First-principles data

* ZrRu6P4 [P-6m2], V_Ru^× center (11-fold site), 33-site supercell: SOGGA DOS within ~0.4 eV of E_F 0.443 states/eV per atom
* Ta3Ru [Pm-3n]: DFT-HSE06 DOS within ~0.4 eV of E_F 0.473 states/eV per atom
* UPTe [I4/mmm]: DFT-HSE06 DOS within ~0.4 eV of E_F 0.351 states/eV per atom, spin polarization P close to the Fermi level 40.10 %, highest spin magnetic moment among all atomic sites 1.947 μB; vs expt.: ordered moment 1.44 μB (for U, at liquid helium temperature, by neutron diffraction)
* Nb3Mo2 [I4/mmm], V_Mo^× center, 25-site supercell: rev-vdW-DF2 DOS within ~0.4 eV of E_F 0.877 states/eV per atom
* La2Zn2In3 [P21/m], neutral La vacancy (12-fold site), 28-atom cell: DFT-r2SCAN DOS within ~0.4 eV of E_F 0.556 states/eV per atom
* Y8SiSe3S4 [R-3m], Cl_Se center, 1 out of 6: DFT-HSE06 DOS within ~0.4 eV of E_F 0.315 states/eV per atom
* La14AlSn [P4/mmm], V_La^× center (site 2 of 5), 32-site supercell: BLYP DOS within ~0.4 eV of E_F 1.473 states/eV per atom
* Sc4CoPd2Zn [R-3m], neutral Sc vacancy (next to 1 Co, 4 Pd, 6 Sc and 3 Zn), 32-atom cell: r²SCAN+rVV10 DOS within ~0.4 eV of E_F 0.558 states/eV per atom
* CaPt3Cu2 [P6/mmm], Ca_i^× center, 36-site supercell: MS1 DOS within ~0.4 eV of E_F 0.555 states/eV per atom
* ScIrBi [F-43m]: MS0 DOS within ~0.4 eV of E_F 0.767 states/eV per atom
* Sc5Ga2Te [Fmmm], V_Sc^× center (12-fold site), 32-site supercell: DFT-PBEsol DOS within ~0.4 eV of E_F 1.170 states/eV per atom
* Cr3Si-type Ti3Pt: SCAN DOS within ~0.4 eV of E_F 1.141 states/eV per atom
* Ca2IrRh3 [R-3m], Mn_Ir center, 1 out of 4: r²SCAN+rVV10 DOS within ~0.4 eV of E_F 0.815 states/eV per atom, spin polarization P close to the Fermi level -4.17 %, total spin moment per cell 5.451 μB, highest spin magnetic moment among all atomic sites 3.935 μB
* HfMoFe4 [F-43m]: TM DOS within ~0.4 eV of E_F 1.226 states/eV per atom, spin polarization P close to the Fermi level 14.47 %, highest spin magnetic moment among all atomic sites 1.959 μB
* Au2Cu13 [P-1], Ag_Au center, 1 out of 4: DFT (LDA) DOS within ~0.4 eV of E_F 0.285 states/eV per atom
* La4RhGa3 [Pmm2], Zr_La center (next to 7 Ga), 1 out of 16: DFT-r2SCAN DOS within ~0.4 eV of E_F 0.854 states/eV per atom